| compound | space group | system | functional | remark | result | experiment |
|---|---|---|---|---|---|---|
| tetragonal Cs₂TeCl₄Br₂ | I4/mmm, no. 139 | - | PET-MAD-S 1.6 (machine-learned potential) | - | volume 34 Å³/atom | - |
| tetragonal Sr₃Zn | P4/mmm, no. 123 | - | AM05 | - | density of states within about 0.2 eV of the Fermi level 0.965 states/eV per atom; mean Fermi velocity 3.376 10⁵ m/s | - |
| hexagonal HfZrAsP | P-6m2, no. 187 | - | HSE | - | energy of formation -1.4 eV/atom | - |
| orthorhombic MoCo | Pnma, no. 62 | - | GGA-PBEsol | - | volume 13 Å³/atom | - |
| KTaSe2 | P63/mmc | - | revPBE0 | - | volume 23 Å³/atom | - |
| tetragonal NiZnAs | P4/nmm, no. 129 | - | HSE12s | doubtful: it includes the strain energy of another functional's geometry | energy relative to the F-43m structure -11.55 meV/atom | - |
| C10H18Br2N4S2Sn | P-1 | at 3 GPa | r²SCAN+D3(BJ) | - | longest distance from C to its first shell of neighbours 1.347 Å; change in volume -14.55 % | - |
| tetragonal Zn₂Cd₂S₂TeSe | P4/mmm, no. 123 | - | PET-MAD-S 1.6 (machine-learned potential) | - | bulk modulus 73 GPa | - |
| orthorhombic GeS | - | applied [100]–[010] shear of +3.6% | rev-vdW-DF2 | - | hole mass (harmonic mean over directions) 0.447 m_e; energy relative to the unstrained cell 1.610 meV/atom; shear stress 0.696 GPa | unstrained GeS (orthorhombic layered, Pnma): hole mass 2.44 m_e (along c, 77 K, ARPES) |
| tetragonal K₂GaH₅ | P4/mmm, no. 123 | - | r²SCAN | - | theoretical smallest direct gap 1.919 eV | - |
| BiNiO3 | Pm-3m | - | SCAN | doubtful: it includes the strain energy of another functional's geometry | energy of formation -1.0 eV/atom | - |
| monoclinic SrCo₂NiF₈ | P2/m, no. 10 | - | MACE-MPA-0 (machine-learned potential) | not the ground state; doubtful | shear modulus (Hill average) 31.74 GPa; Young's modulus (Hill average) 84.13 GPa; Poisson's ratio (Hill average) 0.325; longitudinal speed of sound in a polycrystal 5.438 km/s; transverse speed of sound in a polycrystal 2.766 km/s; elastic Debye temperature 384.0 K | - |
| hexagonal ZrRhAl | P-62m, no. 189 | - | GGA-PBEsol | - | energy of formation -0.9 eV/atom | - |
| orthorhombic MnNi₂ | Pnma, no. 62 | - | GGA-PBEsol | - | net moment 0.0 μB/atom | - |
| orthorhombic Ta₂Mn₂FeAl | Cmcm, no. 63 | - | MS0 | - | net moment 0.5 μB/atom | - |
| hexagonal MgZrS₂ | P6₃/mmc, no. 194 | cell parameters taken from MgZrSe₂ | vdW-DF2 | - | theoretical band gap 0.3 eV | - |
| tetragonal Y₂Mn₃CoPb₄ | P-4m2, no. 115 | - | TM | not the ground state; doubtful | density of states within about 0.2 eV of the Fermi level 0.833 states/eV per atom; spin polarisation near the Fermi level -13.52 %; largest spin moment on one atom 3.729 μB | - |
| trigonal CoNiCuAl₂ | P3m1, no. 156 | - | PET-OMat-S (machine-learned potential) | - | lowest optical phonon at the zone centre (negative if imaginary) 135.9 cm⁻¹ | - |
| rhombohedral AgCuCl₆ | R-3, no. 148 | at a pressure of 3 GPa | PBEsol+U | - | density of states within about 0.2 eV of the Fermi level 0.967 states/eV per atom | - |
| tetragonal RbMgCuTe₂ | I-4m2, no. 119 | - | DD-RSH-CAM | - | theoretical band gap 3.3 eV | - |
| cubic spinel MgMn₂O₄ | - | - | GGA-PBEsol | - | net moment 1.1 μB/atom | MgMn2O4 (phase not stated): saturation moment per atom 0.029 μB (4.2 K, approximate) |
| SbInO3 | Pnma | - | GGA-PBEsol | - | volume 13 Å³/atom | - |
| monoclinic C₂Cl₆Zn | P2₁/c, no. 14 | at a pressure of 2 GPa | LDA | - | hole mass (harmonic mean over directions) 1.254 m_e | - |
| rhombohedral Pb₃SnMgTe₅ | R3m, no. 160 | - | HSE | - | theoretical smallest direct gap 0.901 eV | - |
| orthorhombic Hf₂NbIn | Cmcm, no. 63 | - | optPBE-vdW | doubtful: it includes the strain energy of another functional's geometry | energy of formation -0.1 eV/atom | - |
| monoclinic Sr₂SnIrO₆ | C2/m, no. 12 | - | r²SCAN | - | density of states within about 0.2 eV of the Fermi level 0.277 states/eV per atom; spin polarisation near the Fermi level -86.12 %; shear modulus (Hill average) 51.64 GPa; Young's modulus (Hill average) 140.8 GPa; largest spin moment on one atom 0.528 μB; Poisson's ratio (Hill average) 0.364 | - |
| hexagonal Y₄InGaN₂ | P-6m2, no. 187 | - | HSE | - | energy of formation -1.1 eV/atom | - |
| monoclinic BaPd₂S₄ | P2₁/m, no. 11 | biaxially strained by -1.6% in the (001) plane | GW (G0W0 from PBE) | - | theoretical smallest direct gap 1.572 eV | - |
| orthorhombic V₃PtB₄ | Pmmm, no. 47 | - | PET-OMAD-S (machine-learned potential) | without LO-TO splitting | top optical phonon 893 cm-1 | - |
| hexagonal ZrO | - | - | HSE12s | - | density of states within about 0.2 eV of the Fermi level 0.020 states/eV per atom | - |
| tetragonal AgAlSe₂ | P-4m2, no. 115 | biaxially strained by -1.5% in the (001) plane | HSEsol | - | onset of strong absorption (10 per μm) 3.523 eV; reflectance at 589 nm 19.66 %; refractive index at 589 nm 2.589; extinction coefficient at 589 nm 0.097; refractive index at 193 nm 2.604; extinction coefficient at 193 nm 1.604 | unstrained AgAlSe2 (chalcopyrite, I-42d): refractive index 2.47 |
| cubic Ca₃WO₆ | Fm-3m, no. 225 | at a pressure of 3 GPa | r²SCAN | - | lattice constant a 8.140 Å; density 4.927 g/cm³; mean distance to the nearest neighbour 2.124 Å; mean distance from the Ca site to its first shell of neighbours 2.739 Å | - |